Simulation summary

crystal, symmetry, system, theory, remark, result, expt.
W2ZrTa3, P4/mmm, "uniaxial ε_[001] = +3%, ε⊥ = 0", PBEsol, without LO-TO splitting, ω_max(Γ) 179 cm^-1, -
V2ZrC, P63/mmc, -, HSE06, -, theoretical band gap 0.00 eV, -
ZnPt2Rh, Cmmm, under biaxial strain of -1.5% in the (001) plane, r2SCAN, without LO-TO splitting, ω_max(Γ) 240 cm^-1, -
HfAsP, P4/nmm, -, TPSS, doubtful: it includes the strain energy of another functional's geometry, ΔEf -0.88 eV atom⁻¹, -
Zr2SSeTe2, P3m1, -, HSE06+D3(BJ), -, ΔEf -1.37 eV atom⁻¹, -
Al5PSb4, I-4, keeping the Ga5PSb4 lattice, vdW-DF-cx, -, theoretical band gap 1.22 eV, -
alpha-lithium oxide, -, under uniaxial strain of -0.5% in the [001] direction, PET-MAD-S 1.6 (machine-learned potential), -, V/N 7.9 Å3/atom, unstrained Li2O (Fm-3m): volume = 8.23 Å³/atom (diffraction)
CuHf4Sc, P4/mmm, -, PET-MAD-S 1.6 (machine-learned potential), -, G_Hill 37.04 GPa; VRH Young's modulus 96.32 GPa; C11 138.6 GPa; C12 27.63 GPa; C13 70.75 GPa; C33 109.7 GPa, -
GaAlZn4Sr2Ge2, Amm2, -, r2SCAN+SOC, -, density of states N(E) averaged over approximately EF ± 0.2 eV 0.224 states/eV per atom, -
GaBaSi, P-6m2, keeping the BaCuSi lattice, r2SCAN, -, mean nearest-neighbour distance 2.758 angstrom; Ga-site bond length averaged over the 3 nearest neighbours 2.398 angstrom, -
Ru4AlTa, F-43m, -, HSE06, -, density of states N(E) averaged over approximately EF ± 0.2 eV 0.827 states/eV per atom, -
NbTaO2I4, Cm, -, PBEsol, doubtful: it includes the strain energy of another functional's geometry, alloy formation enthalpy from the C2/m parent compounds TaOI2 and NbOI2 -2.456 meV/atom, -
SnCuMg2, P4/mmm, -, HSE06, doubtful: it relaxed to a cell whose proportions differ from the given one's by over 8%, density of states N(E) averaged over approximately EF ± 0.2 eV 0.318 states/eV per atom; Fermi velocity averaged over the Fermi surface 11.57 10⁵ m/s; C11 75.89 GPa; C12 33.96 GPa; C13 57.04 GPa; C33 48.87 GPa, -
Zn4YMg, Immm, -, HISS, -, theoretical band gap 0.00 eV, -
MnNi, R-3m, -, PET-OMat-S (machine-learned potential), -, lowest zone-center optical phonon frequency (negative if imaginary) 111.6 cm^-1, -
Pt5Ru, Cmmm, -, r2SCAN, -, density of states N(E) averaged over approximately EF ± 0.2 eV 1.492 states/eV per atom, -
Pb2Ge3S2Se3, R3m, pressure: 0.5 GPa, r2SCAN, -, theoretical band gap 0.55 eV, -
AlAu5, Cmmm, -, HSE06, without LO-TO splitting, ω_max(Γ) 183 cm^-1, -
Pb3CdSnS5, R3m, -1% uniaxial strain along [0001], PBEsol, -, V/N 23.9 Å3/atom, -
AuCu7, Fm-3m, -, r2SCAN, -, intrinsic resistivity at 300 K 2.8 micro-ohm cm, -
Hg3CdO4, Pm, under biaxial strain of +2% in the (010) plane, LDA, -, V/N 15.0 Å3/atom, -
AuNb, P4/mmm, -, HSE06, -, "C13 155.1 GPa; C33 296.6 GPa; C44 122.8 GPa; Poisson's ratio (Voigt–Reuss–Hill average) 0.322; polycrystalline P-wave velocity 4.639 km s⁻¹; speed of sound (shear waves, polycrystal) 2.377 km s⁻¹", -
Nb3MoCN2, Immm, -, r2SCAN, -, V/N 11.8 Å3/atom, -
gamma′-Ni3Al, Pm-3m, -, WC, -, density of states N(E) averaged over approximately EF ± 0.2 eV 1.080 states/eV per atom; Fermi velocity averaged over the Fermi surface 2.173 10⁵ m/s; degree of spin polarisation around EF -17.54 %; maximum local spin moment 0.147 Bohr magnetons, "ordered moment = 0.075 μB (cubic Cu3Au type (L1_2), for Ni, magnetisation)"